Calculated properties

[DFT-LDA] cadmium bromide CdBr2 (P3m1, no. 156): minimum optical phonon frequency ω_min at the Γ point (imaginary modes negative) = 23.00 cm⁻¹
[PET-MAD-S 1.6 (machine-learned potential)] francium cesium iodide FrCs3I4 (Cmmm, no. 65): minimum optical phonon frequency ω_min at the Γ point (imaginary modes negative) = 17.24 cm⁻¹
[r²SCAN] CrB-type VB, -0.8% uniaxial deformation along [010]: minimum optical phonon frequency ω_min at the Γ point (imaginary modes negative) = 284.4 cm⁻¹
[rev-vdW-DF2] 3R-WS2, -1.2% uniaxial deformation along [1-100]: minimum optical phonon frequency ω_min at the Γ point (imaginary modes negative) = 291.1 cm⁻¹, orientation-averaged phonon thermal conductivity at 300 K = 122.4 W/(m·K), phonon thermal conductivity κph in the plane normal to c at 300 K = 182.2 W/(m·K), average lattice thermal conductivity of the isotopically pure crystal at 300 K = 166.6 W/(m·K) [measured: unstrained WS2 (P63/mmc): thermal conductivity = 53 W/(m K) (bilayer), thermal conductivity = 124 W/(m K) (in the basal plane, 295 K)]